First-principles data

Task: estimate the rSCAN result for aluminium nitride (Fm-3m).
Answer: VRH shear modulus G 241.0 GPa, VRH-averaged elastic modulus E 561.7 GPa, single-crystal elastic constant C11 474.6 GPa, single-crystal elastic constant C12 182.4 GPa and single-crystal elastic constant C44 337.1 GPa
Experimentally, AlN (P63mc) has a shear modulus of 130 GPa. Experimentally, AlN (hexagonal, P63mc) has a Young's modulus of 350 GPa (ceramic).

Task: estimate the PBE result for indium monophosphide.
Answer: VRH shear modulus G 31.31 GPa, VRH-averaged elastic modulus E 79.89 GPa, single-crystal elastic constant C11 86.74 GPa, single-crystal elastic constant C12 45.65 GPa and single-crystal elastic constant C44 41.54 GPa
In experiments on it, the shear modulus is 34.3 GPa (isotropic average of measured elastic constants), the Young's modulus is 95 GPa (polycrystal), the C11 is 102.2 GPa (zinc-blende, single crystal, 298 K, average of three measurements, ultrasound velocity), the C12 is 56.1 GPa (zincblende, 300 K) and the C44 is 46 GPa (cubic ZnS structure).

Task: estimate the MACE-MPA-0 (machine-learned potential) result for Cd1 Ge1 O4 Zn1 (Imma).
Answer: VRH shear modulus G 44.77 GPa and VRH-averaged elastic modulus E 121.1 GPa

Task: estimate the MEAM (force field) result for Co3 Fe2 Ni3 (P-4m2).
Answer: VRH shear modulus G 84.11 GPa, VRH-averaged elastic modulus E 221.3 GPa, single-crystal elastic constant C11 280.0 GPa, single-crystal elastic constant C12 163.7 GPa, single-crystal elastic constant C13 158.8 GPa and single-crystal elastic constant C33 278.9 GPa

Task: estimate the Stillinger-Weber (force field) result for Cd3 S4 Se3 Zn4 (R3m).
Answer: VRH shear modulus G 36.17 GPa, VRH-averaged elastic modulus E 92.94 GPa, single-crystal elastic constant C11 121.4 GPa, single-crystal elastic constant C12 46.23 GPa, single-crystal elastic constant C13 45.32 GPa and single-crystal elastic constant C33 131.6 GPa

Q: What does SevenNet-0 (machine-learned potential) give for Ca1 Hf2 O6 Pb1 (Amm2)?
A: The VRH shear modulus G is 63.01 GPa, the VRH-averaged elastic modulus E is 161.7 GPa, the VRH Poisson's ratio is 0.283, the polycrystalline P-wave velocity is 4.993 km s⁻¹, the transverse sound velocity vt of the polycrystalline aggregate is 2.746 km s⁻¹ and the Debye temperature (elastic) is 378.9 K.

Task: estimate the PET-MAD-S 1.6 (machine-learned potential) result for Ge1 Sn1 (F-43m).
Answer: VRH shear modulus G 20.51 GPa, VRH-averaged elastic modulus E 54.05 GPa, single-crystal elastic constant C11 67.65 GPa, single-crystal elastic constant C12 40.28 GPa and single-crystal elastic constant C44 26.91 GPa

Q: What does PET-OMat-S (machine-learned potential) give for Ta2VO6 (Cmmm)?
A: The VRH shear modulus G is 83.76 GPa, the VRH-averaged elastic modulus E is 218.0 GPa, the total-energy difference E − E(ordered P42/mnm) is 50.12 meV atom⁻¹, the VRH Poisson's ratio is 0.301, the polycrystalline P-wave velocity is 6.128 km s⁻¹ and the transverse sound velocity vt of the polycrystalline aggregate is 3.269 km s⁻¹.

Q: What does PET-MAD-S 1.6 (machine-learned potential) give for Hg2 Mg4 Se3 Te3 (P3m1)?
A: The VRH shear modulus G is 13.99 GPa, the VRH-averaged elastic modulus E is 37.74 GPa, the single-crystal elastic constant C11 is 61.54 GPa, the single-crystal elastic constant C12 is 34.28 GPa, the single-crystal elastic constant C13 is 28.63 GPa and the single-crystal elastic constant C33 is 69.05 GPa.

Q: What does MACE-MPA-0 (machine-learned potential) give for Ag2 Pb1 Te3 (Cc)?
A: The VRH shear modulus G is 4.22 GPa, the VRH-averaged elastic modulus E is 12.16 GPa, the VRH Poisson's ratio is 0.442, the polycrystalline P-wave velocity is 2.527 km s⁻¹, the transverse sound velocity vt of the polycrystalline aggregate is 0.817 km s⁻¹ and the Debye temperature (elastic) is 84.42 K.

Task: estimate the PET-MAD-S 1.6 (machine-learned potential) result for Se5 Sn3 Te1 (P31m).
Answer: VRH shear modulus G 11.91 GPa, VRH-averaged elastic modulus E 30.37 GPa, single-crystal elastic constant C11 90.14 GPa, single-crystal elastic constant C12 34.69 GPa, single-crystal elastic constant C13 6.53 GPa and single-crystal elastic constant C33 13.69 GPa

Task: estimate the PBE result for As2 Ga1 In2 Sb1 (Imm2).
Answer: VRH shear modulus G 26.56 GPa and VRH-averaged elastic modulus E 67.11 GPa

Task: estimate the MACE-MPA-0 (machine-learned potential) result for Cr7 Ta6 (R-3m).
Answer: VRH shear modulus G 64.09 GPa, VRH-averaged elastic modulus E 174.6 GPa, single-crystal elastic constant C11 315.0 GPa, single-crystal elastic constant C12 174.6 GPa, single-crystal elastic constant C13 160.9 GPa and single-crystal elastic constant C33 279.7 GPa

Task: estimate the PET-OMAD-S (machine-learned potential) result for Mg3Na2P2S (P4/mmm).
Answer: VRH shear modulus G 29.57 GPa, VRH-averaged elastic modulus E 74.69 GPa, single-crystal elastic constant C11 93.13 GPa, single-crystal elastic constant C12 35.09 GPa, single-crystal elastic constant C13 23.25 GPa and single-crystal elastic constant C33 124.2 GPa

Task: estimate the MEAM (force field) result for Co4 Fe2 Mn1 Ni5 (Pmm2).
Answer: VRH shear modulus G 84.42 GPa and VRH-averaged elastic modulus E 221.4 GPa

Task: estimate the PET-OMat-S (machine-learned potential) result for Al1 As3 Ga4 P2 (I-4m2).
Answer: VRH shear modulus G 41.48 GPa, VRH-averaged elastic modulus E 102.9 GPa, single-crystal elastic constant C11 128.7 GPa, single-crystal elastic constant C12 22.42 GPa, single-crystal elastic constant C13 46.56 GPa and single-crystal elastic constant C33 105.5 GPa

Task: estimate the PET-OMat-S (machine-learned potential) result for Cr1 Ga6 La1 Sm1 (F-43m).
Answer: VRH shear modulus G 27.11 GPa, VRH-averaged elastic modulus E 71.95 GPa, single-crystal elastic constant C11 148.8 GPa, single-crystal elastic constant C12 29.75 GPa and single-crystal elastic constant C44 15.01 GPa

Task: estimate the LDA result for hexagonal cadmium monosulfide.
Answer: VRH shear modulus G 17.96 GPa, VRH-averaged elastic modulus E 49.29 GPa, single-crystal elastic constant C11 88.83 GPa, single-crystal elastic constant C12 54.43 GPa and single-crystal elastic constant C13 47.39 GPa
Measurements on it find a shear modulus of 15 GPa (hexagonal, 293 K, polycrystal average from single-crystal data), a Young's modulus of 45 GPa, a C11 of 90.7 GPa, a C12 of 50.4 GPa (single crystal, 298 K) and a C13 of 46.3 GPa (wurtzite).

Q: What does PET-MAD-S 1.6 (machine-learned potential) give for Al3 As4 B5 N4 (Cm)?
A: The VRH shear modulus G is 34.68 GPa and the VRH-averaged elastic modulus E is 89.94 GPa.

Task: estimate the MACE-MPA-0+D3(BJ) (machine-learned potential) result for Al3 As1 P2 (I-4m2).
Answer: VRH shear modulus G 41.27 GPa, VRH-averaged elastic modulus E 108.8 GPa, single-crystal elastic constant C11 164.4 GPa, single-crystal elastic constant C12 49.33 GPa, single-crystal elastic constant C13 83.61 GPa and single-crystal elastic constant C33 132.8 GPa

Q: What does EAM (force field) give for aluminium?
A: The VRH shear modulus G is 25.65 GPa, the VRH-averaged elastic modulus E is 69.06 GPa, the single-crystal elastic constant C11 is 104.6 GPa, the single-crystal elastic constant C12 is 59.97 GPa, the single-crystal elastic constant C44 is 28.16 GPa and the VRH Poisson's ratio is 0.346.
When it is measured, the shear modulus is 26.1 GPa (293 K), the Young's modulus is 70.6 GPa (99.5% purity), the C11 is 108.2 GPa (fcc), the C12 is 62 GPa (fcc, single crystal, 298 K), the C44 is 28 GPa (fcc, single crystal, 298 K) and the Poisson's ratio is 0.34 (pure, soft).

Q: What does PBEsol give for O4 Te1 Zn1 (F-43m)?
A: The VRH shear modulus G is 7.14 GPa, the VRH-averaged elastic modulus E is 20.66 GPa, the single-crystal elastic constant C11 is 68.70 GPa, the single-crystal elastic constant C12 is 62.02 GPa, the single-crystal elastic constant C44 is 11.80 GPa and the VRH Poisson's ratio is 0.446.

Task: estimate the PBEsol result for Al1 In2 P3 (I-4m2).
Answer: VRH shear modulus G 35.90 GPa, VRH-averaged elastic modulus E 92.55 GPa, single-crystal elastic constant C11 129.9 GPa, single-crystal elastic constant C12 33.77 GPa and single-crystal elastic constant C13 57.29 GPa

Task: estimate the PET-OMat-S (machine-learned potential) result for Lu3Pt2PdBi3 (Imm2).
Answer: VRH shear modulus G 41.53 GPa and VRH-averaged elastic modulus E 107.7 GPa

Q: What does r2SCAN give for BaAg2S2 (P-3m1)?
A: The VRH shear modulus G is 20.16 GPa, the VRH-averaged elastic modulus E is 54.01 GPa, the single-crystal elastic constant C11 is 90.45 GPa, the single-crystal elastic constant C12 is 35.85 GPa and the single-crystal elastic constant C13 is 38.97 GPa.

Q: What does r2SCAN give for vacancy-ordered double perovskite cesium chlorostannate?
A: The VRH shear modulus G is 6.49 GPa, the VRH-averaged elastic modulus E is 16.44 GPa, the single-crystal elastic constant C11 is 18.20 GPa, the single-crystal elastic constant C12 is 8.50 GPa and the single-crystal elastic constant C44 is 7.89 GPa.

Task: estimate the MACE-MPA-0 (machine-learned potential) result for chalcopyrite MgSnAs₂.
Answer: VRH shear modulus G 16.21 GPa, VRH-averaged elastic modulus E 44.12 GPa, single-crystal elastic constant C11 68.63 GPa, single-crystal elastic constant C12 47.59 GPa, single-crystal elastic constant C13 45.81 GPa and single-crystal elastic constant C33 62.90 GPa

Q: What does r2SCAN give for As1 Ga3 P2 (I-4m2) (on the lattice of In3P2As)?
A: The VRH shear modulus G is 29.76 GPa, the VRH-averaged elastic modulus E is 60.33 GPa, the single-crystal elastic constant C11 is 68.72 GPa, the single-crystal elastic constant C12 is -5.07 GPa, the single-crystal elastic constant C13 is -0.83 GPa and the single-crystal elastic constant C33 is 62.06 GPa.

Q: What does MACE-MPA-0 (machine-learned potential) give for B2 Co1 Ni1 (Pmn2₁)?
A: The VRH shear modulus G is 109.3 GPa and the VRH-averaged elastic modulus E is 288.1 GPa.

Task: estimate the PBE result for C (Fd-3m).
Answer: VRH shear modulus G 518.5 GPa, VRH-averaged elastic modulus E 1113 GPa, single-crystal elastic constant C11 1050 GPa, single-crystal elastic constant C12 126.1 GPa and single-crystal elastic constant C44 559.9 GPa
Experimentally, it has a shear modulus of 535.7 GPa (diamond, 298 K, isotropic average), a Young's modulus of 1141 GPa (diamond, natural diamond), a C11 of 1076 GPa (diamond, single crystal, 293 K, ultrasonic), a C12 of 125 GPa (cubic, single crystal) and a C44 of 578 GPa (single crystal, 300 K).

Task: estimate the SevenNet-0 (machine-learned potential) result for Ba2 Nb3 O9 Pb1 (P4/mmm).
Answer: VRH shear modulus G 65.03 GPa, VRH-averaged elastic modulus E 172.3 GPa, single-crystal elastic constant C11 291.7 GPa, single-crystal elastic constant C12 102.2 GPa, single-crystal elastic constant C13 100.6 GPa and single-crystal elastic constant C33 288.1 GPa

Task: estimate the SevenNet-l3i5 (machine-learned potential) result for Ag1 Au2 In1 (P3m1).
Answer: VRH shear modulus G 5.24 GPa, VRH-averaged elastic modulus E 15.37 GPa, single-crystal elastic constant C11 75.81 GPa, single-crystal elastic constant C12 74.65 GPa, single-crystal elastic constant C13 79.50 GPa and single-crystal elastic constant C33 131.9 GPa